Computed values

| formula | symmetry | case | functional | remark | result | experimental value |
|---|---|---|---|---|---|---|
| LiMgFeO3 | Imm2 | -1.5% [001] uniaxial strain | r²SCAN | - | distance from O to its farthest first-shell neighbor 2.190 Å; mean transverse normal strain 0.254 % | - |
| TlCuO2 | P6_3/mmc | - | LDA | - | density of states within about 0.2 eV of the Fermi energy 0.665 states/eV per atom | - |
| Ba2BiNbO6 | I4/m | - | PBEsol | - | CBM effective mass 0.56 m_e | - |
| NaCaTiBiO6 | F-43m | - | HSE06 | - | mean atomic volume 12.5 Å³ per atom | - |
| Nb6NiAg | Pm-3 | - | r2SCAN+rVV10 | - | calculated energy gap 0.00 eV | - |
| Sn2GeSi5 | Imm2 | - | PET-MAD-S 1.6 (machine-learned potential) | - | vL (polycrystal) 5.532 km/s; polycrystalline transverse sound velocity 3.117 km/s; elastic-constant Debye temperature TD 358.1 K | - |
| Pb2SeS3 | Fmm2 | - | HSE06 | - | mean atomic volume 24.5 Å³ per atom | - |
| CsCr5S8 | C2/m | 0.5 GPa | PBEsol | - | highest spin moment of any atom 2.863 μ_B | - |
| B20-type MnGe | - | +3% [001] uniaxial strain | r²SCAN | - | calculated energy gap 0.00 eV | unstrained MnGe (P213): band gap 0 eV (a metal, no gap) |
| TaHf7 | I4/mmm | in the unit cell of TaNb7 | rev-vdW-DF2 | - | density of states within about 0.2 eV of the Fermi energy 1.275 states/eV per atom | - |
| RuPt2AgIr4 | R-3m | in the unit cell of RuPt2AgCu4 | PBEsol | - | net spin moment 0.24 μB/atom | - |
| KZr2PbO6 | C2/c | - | MACE-MPA-0 (machine-learned potential) | without LO-TO splitting | highest-frequency Γ mode without LO–TO splitting 707 cm-1 | - |
| C26H12Br4FeO2S12 | C2/c | - | r2SCAN+D3(BJ) | - | lattice parameter a 39.48 Å; length of lattice vector b 6.905 Å; c lattice constant 13.03 Å; D_calc 2.162 g/cm³; mean nearest-neighbor separation 1.402 Å; conventional unit-cell parameter β 105.0 deg | a = 39.69, b = 7.01, c = 13.14 Å (296.1 K, X-ray diffraction, on the paper's own axes) |
| Pt6InSb | P4/mmm | - | PBEsol | without LO-TO splitting | highest-frequency Γ mode without LO–TO splitting 177 cm-1 | - |
| V3B2 | P4/mbm | - | r²SCAN | doubtful: two programs disagree under PBEsol | R(589 nm) 53.52 %; 589 nm extinction coefficient 3.135; 193 nm extinction coefficient 2.526 | - |
| L12 TiCo3 | - | - | r²SCAN | doubtful | elastic stiffness constant C12 190.5 GPa; elastic stiffness constant C44 138.4 GPa; highest spin moment of any atom 1.270 μ_B; VRH Poisson's ratio 0.363 | - |
| GaAl5P5As | P3m1 | - | PET-OMAD-S (machine-learned potential) | - | frequency of the lowest Γ-point optical mode (negative values denote imaginary frequencies) 52.99 cm-1 | - |
| Mg2HgC3N6 | C2/m | - | PBEsol | without LO-TO splitting | highest-frequency Γ mode without LO–TO splitting 2076 cm-1 | - |
| InCl | Fm-3m | - | LDA | - | mean atomic volume 29.2 Å³ per atom | InCl (P213): volume 29.56 Å³/atom (diffraction) |
| Ti2Ni3 | Cmcm | +2% [100] uniaxial strain | r²SCAN | - | lattice parameter a 13.53 Å; length of lattice vector b 4.388 Å; c lattice constant 4.291 Å; D_calc 7.086 g/cm³; mean nearest-neighbor separation 2.452 Å; minimum first-shell distance around Ni 2.426 Å | - |
| CuFeBr2I2 | P1 | +2% equibiaxial strain in (010) | r2SCAN+rVV10 | doubtful: it relaxed to a cell whose proportions differ from the given one's by over 8% | net spin moment 0.00 μB/atom | - |
| Hf2VS5Te | P3m1 | - | PBEsol+DMFT | - | calculated energy gap 0.00 eV | - |
| Mg2PN3 | Cmc21 | -2.4% biaxial strain in the (100) plane | PBEsol | - | orientationally averaged effective hole mass (harmonic average) 1.133 m_e; E_strain 11.03 meV per atom; mean in-plane normal stress in the tension-positive convention -6.647 GPa | - |
| CO2 | P4_2/mnm | - | DD-RSH-CAM | - | calculated energy gap 12.40 eV | - |
| Ni7Ga | I4/mmm | in the unit cell of Fe7Ga | HSE06 | - | density of states within about 0.2 eV of the Fermi energy 0.316 states/eV per atom; degree of spin polarisation around EF -20.54 %; highest spin moment of any atom 0.978 μ_B | - |
| Mn3TeO6 | R-3 | - | r²SCAN | doubtful: two programs disagree under PBEsol | R(589 nm) 13.20 %; real refractive index (589 nm) 2.134; 589 nm extinction coefficient 0.109 | - |
| TeF6 | Im-3m | 6 GPa | r²SCAN | - | calculated direct band gap 5.940 eV | - |
| AgCu7 | P-6m2 | 9 GPa | SCAN | - | density of states within about 0.2 eV of the Fermi energy 0.299 states/eV per atom | - |
| CClP | I4mm | - | HSE06+D3 | - | D_calc 1.232 g/cm³; mean nearest-neighbor separation 1.564 Å; lattice parameter a 5.494 Å; c lattice constant 7.008 Å; mean first-shell distance at the P site 1.537 Å | - |
| LaRhAuGa2 | P4/nmm | - | optPBE-vdW | - | enthalpy of formation -0.73 eV per atom | - |
| Fe3C | P6_322 | -0.75% equibiaxial strain in (0001) | PBEsol+DMFT | - | max. long-lived d moment (PM state) 1.045 μ_B; largest instantaneous d-shell magnetic moment 2.029 μ_B; quasiparticle mass enhancement 2.462 | - |
| Mg2Si | Fm-3m | - | r²SCAN | - | mean atomic volume 21.1 Å³ per atom | volume 21.22 Å³/atom (diffraction) |